Computed values

monoclinic Na<sub>2</sub>MgGeO<sub>4</sub> in P2/c
functional: r2SCAN+U
density ρ: 4.21 g/cc

monoclinic Sr<sub>2</sub>P<sub>2</sub>S<sub>6</sub> in P2<sub>1</sub>/c
functional: r2SCAN+rVV10
atomic volume: 23.6 Å³ per atom

trigonal AlGeP in P3m1
functional: derived from r2SCAN and from AFQMC on cohesion (with the RPA's size correction)
cohesive energy per unit volume (AFQMC): 0.1953 eV/Å³

monoclinic Th<sub>3</sub>Bi<sub>2</sub>N<sub>2</sub> in C2/m, (001) surface plane
functional: r2SCAN
E<sub>surf</sub>: 0.61 J m-2

Cs3SbS3 in P213, (210) surface
functional: r2SCAN+rVV10
remark: perhaps lowered by a distortion
E<sub>surf</sub>: 0.31 J m-2

CaSnSe2 in P4/mmm
functional: r2SCAN+rVV10
formation energy: -1.39 eV atom⁻¹

monoclinic SrCaYRuO<sub>6</sub> in P2<sub>1</sub>
functional: r2SCAN
formation energy: -2.72 eV atom⁻¹

pyrophanite (MnTiO<sub>3</sub>) in R-3
functional: r2SCAN+U
atomic volume: 10.9 Å³ per atom
measured: volume 10.89 Å³/atom (diffraction)

orthorhombic AuInSe<sub>2</sub> in Fdd2
functional: HSE06
atomic volume: 28.5 Å³ per atom

orthorhombic LiCl·H<sub>2</sub>O in Cmcm
functional: r2SCAN+rVV10
total magnetic moment per atom: 0.00 Bohr magnetons per atom

CaTa2O6 in Pbcn
functional: HSE06
calculated E<sub>gap</sub>: 6.06 eV
measured: CaTa2O6 (phase not stated): band gap 4.0 eV

CaF2-type UN<sub>2</sub>
functional: HSE06
calculated direct band gap: 1.76 eV

Ti5Tc4Cu in P4/mmm
functional: r2SCAN
formation energy: -0.48 eV atom⁻¹

rhombohedral Mn<sub>3</sub>CoSi<sub>4</sub> in R3
functional: r2SCAN
total magnetic moment per atom: 0.78 Bohr magnetons per atom

orthorhombic SrV<sub>3</sub>O<sub>7</sub> in Pmmn
functional: r2SCAN+U
atomic volume: 13.6 Å³ per atom
measured: volume 13.47 Å³/atom (298 K, diffraction)

triclinic Li<sub>2</sub>BiSe<sub>3</sub> in P-1
functional: r2SCAN
density ρ: 5.11 g/cc
energy above the convex hull of competing phases: 57 meV per atom
cohesive energy of the solid: 3.02 eV atom⁻¹

monoclinic Ca<sub>3</sub>V<sub>2</sub>O<sub>8</sub> in C2/m
functional: HSE06
calculated E<sub>gap</sub>: 5.09 eV
measured: Ca3V2O8 (R3c): optical gap 3.5 eV (fundamental absorption boundary, optical absorption)

double perovskite Ca<sub>2</sub>CoTeO<sub>6</sub>
functional: r2SCAN+U
total magnetic moment per atom: 0.00 Bohr magnetons per atom

cubic Pd<sub>6</sub>Zn<sub>2</sub>B in Fm-3m
functional: r2SCAN
density ρ: 10.25 g/cc
energy above the convex hull of competing phases: 2 meV per atom
cohesive energy of the solid: 4.16 eV atom⁻¹
total DOS at the Fermi energy: 0.26 per eV per atom

orthorhombic FeBeB in Pnma
functional: r2SCAN
maximum local magnetic moment: 1.23 μ_B
magnetisation μ<sub>0M</sub>: 0.00 T
magnitude of the spin polarisation of the Fermi-level density of states: 0.00 %
energy change from FM to the most stable non-FM ordering: -51 meV per magnetic atom

Ni6Pt5 in P1, (021) surface
functional: r2SCAN
E<sub>surf</sub>: 1.80 J m-2

Sr3TlN in P63/mmc, no. 194
functional: r2SCAN+rVV10
density ρ: 5.24 g/cc
energy above the convex hull of competing phases: 18 meV per atom
cohesive energy of the solid: 3.24 eV atom⁻¹
total DOS at the Fermi energy: 0.17 per eV per atom

rhombohedral Ba<sub>3</sub>Bi<sub>2</sub>O<sub>8</sub> in R-3m
functional: r2SCAN+rVV10
atomic volume: 18.2 Å³ per atom

LiSc4O5 in I4/m, (100) surface
functional: r2SCAN
E<sub>surf</sub>: 1.49 J m-2

LuIr3B2 in P6/mmm
functional: r2SCAN
total magnetic moment per atom: 0.00 Bohr magnetons per atom

monoclinic Ca<sub>2</sub>RuIrO<sub>6</sub> in C2/m, double counting: fixed, bands: pbesol, kelvin: 600
functional: PBEsol+DMFT at 600 K with a fixed double counting, paramagnetic
paramagnetic DMFT band gap: 0.0 eV
maximum persistent local magnetic moment along one axis in the paramagnetic state (DMFT): 1.13 μ_B
largest DMFT instantaneous on-site magnetic moment (z component): 1.768 μ_B

cubic Ga<sub>8</sub>As<sub>7</sub>P in F-43m
functional: HSE06
E-modulus: 119.3 GPa
modulus of elasticity in shear: 48 GPa
bulk modulus: 74 GPa

tetragonal MnAu in P4/mmm, (101) surface plane
functional: r2SCAN
E<sub>surf</sub>: 1.21 J m-2

monoclinic SrSiN<sub>2</sub> in P2<sub>1</sub>/c
functional: HSE06
calculated E<sub>gap</sub>: 4.07 eV
measured: optical gap 4.2 eV (roughly, at an unstated temperature)

tetragonal Fe<sub>2</sub>NiB in I-4
functional: PBEsol+DMFT at 600 K with a fixed double counting, paramagnetic
paramagnetic DMFT band gap: 0.0 eV
ratio of the DMFT effective mass to the band mass: 2.93
Sommerfeld parameter γ per f.u. in dynamical mean-field theory (DMFT): 66.7 mJ/(mol K²)
largest DMFT instantaneous on-site magnetic moment (z component): 2.29 μ_B
maximum persistent local magnetic moment along one axis in the paramagnetic state (DMFT): 1.63 μ_B

half-Heusler ScNiBi in F-43m
functional: the RPA on a second structure type (on r2SCAN's orbitals)
relative energy of the ZrBeSi-type phase in the random-phase approximation: 271 meV per atom
absolute RPA energy difference relative to the ZrBeSi-type structure: 271 meV per atom

triclinic InPO<sub>4</sub>·H<sub>2</sub>O in P-1
functional: HSE06
calculated direct band gap: 5.70 eV